| Compound | Space group | System | Functional | Remark | Result | experimental value |
|---|---|---|---|---|---|---|
| CsKAgScCl6 | F-43m | - | r2SCAN | doubtful | electron effective mass m* 3.17 m0 | - |
| MgCo7O8 | P3m1, no. 156 | - | rigid-ion Morse (force field) | not the ground state | K0 117 GPa | - |
| LiAg2Ga | Fm-3m, no. 225 | in the LiAg2Al lattice | RPBE | - | electronic DOS in a window of about ±0.2 eV centered on the Fermi energy 0.267 states/eV per atom; mean Fermi speed 12.33 10⁵ m/s | - |
| TiTaNbCo9 | Amm2, no. 38 | uniaxial strain ∥ [100]: -2% | PBE | doubtful: the cells may be in different spin or electronic states, so their differences needn't come from the stated change | volume per atom 11.7 A^3/atom | - |
| Mg2GePBr3 | P4/mmm, no. 123 | - | PBEsol | doubtful | electronic DOS in a window of about ±0.2 eV centered on the Fermi energy 0.115 states/eV per atom | - |
| InY2AlN4 | P-4m2 | - | PET-OMat-S (machine-learned potential) | - | volume per atom 15.2 A^3/atom | - |
| Sr2Bi | I4/mmm, no. 139 | - | rSCAN | - | volume per atom 39.8 A^3/atom | volume = 36.98 Å³/atom (diffraction) |
| wurtzite CdSe | P63mc, no. 186 | -0.8% biaxial strain parallel to (0001) | bond-order (force field) | - | strain energy 1.117 meV/atom; direction-averaged in-plane stress σip (positive for tension) -0.850 GPa | - |
| NbTa2Si6 | C222, no. 21 | - | r²SCAN+rVV10 | doubtful: it includes the strain energy of another functional's geometry | ΔHf -0.50 eV/atom | - |
| gamma-Nb4N3 | - | - | PBE | - | electronic DOS in a window of about ±0.2 eV centered on the Fermi energy 0.402 states/eV per atom | - |
| h-BN | P63/mmc, no. 194 | - | PBE0@PBE | - | theoretical energy band gap 5.49 eV | band gap = 6.4 eV (hexagonal, approximate) |
| ZrSiGeO6 | P2, no. 3 | - | rigid-ion Morse (force field) | - | volume per atom 19.0 A^3/atom | - |
| CuSO3 | P21/m, no. 11 | - | LDA+U | doubtful | electron effective mass m* 0.82 m0 | - |
| CoNi2Ge6 | I4/mmm, no. 139 | +1% biaxial strain parallel to (001) | LDA | - | electronic DOS in a window of about ±0.2 eV centered on the Fermi energy 0.348 states/eV per atom; strain energy 1.548 meV/atom; direction-averaged in-plane stress σip (positive for tension) 1.662 GPa | - |
| RuIrGeSi | P21, no. 4 | - | r²SCAN+rVV10 | doubtful: it includes the strain energy of another functional's geometry | ΔHf -0.38 eV/atom | - |
| PtNiGeSi | Pmc21, no. 26 | - | PBE | - | electronic DOS in a window of about ±0.2 eV centered on the Fermi energy 0.265 states/eV per atom | - |
| Ta2Nb3C5 | R-3m | on the lattice of Ta2Nb3N5 | r2SCAN | - | mean NN distance 2.200 angstrom; avg. NN distance at the C site (6 neighbors) 2.206 angstrom | - |
| Ni4AgCuSn2 | R-3m, no. 166 | - | PBE | - | volume per atom 14.3 A^3/atom | - |
| Zn4GeSiO8 | I-4, no. 82 | uniaxial strain ∥ [110]: +2% | r2SCAN | - | volume per atom 11.7 A^3/atom | - |
| rhombohedral KNbO3 | R3m | +1% uniaxial strain along [11-20] | RPBE | - | electron effective mass m* 0.63 m0 | - |
| NaFeO2 | C2/m, no. 12 | -1% biaxial strain parallel to (001) | AM05 | - | highest spin magnetic moment among all atomic sites 3.578 μB; strain energy 1.801 meV/atom; direction-averaged in-plane stress σip (positive for tension) -2.905 GPa | unstrained NaFeO2 (β, Pna21): ordered moment = 4.2 μB (for Fe, 290 K) |
| SiGe | Imm2 | +2% biaxial strain in the (001) plane | B3PW91 | doubtful: the step to a band edge, which was taken from another method's bands, may not hold here | theoretical Eg^dir 1.078 eV | - |
| wurtzite MgO | - | - | PBEsol | - | Voigt–Reuss–Hill shear modulus 41.07 GPa; Young's modulus E in the Hill approximation 110.0 GPa; elastic modulus C11 195.3 GPa; elastic modulus C12 104.2 GPa; elastic modulus C13 99.88 GPa | MgO (Fm-3m): Young's modulus = 294.7 GPa (ceramic, 298 K, sample density 3.506 g/cm3); MgO (periclase, Fm-3m): shear modulus = 130.3 GPa (298 K, isotropic average) |
| K5AgS3 | P-62m, no. 189 | - | PET-OMat-S (machine-learned potential) | without LO-TO splitting | highest optical phonon frequency at Γ 245 cm⁻¹ | - |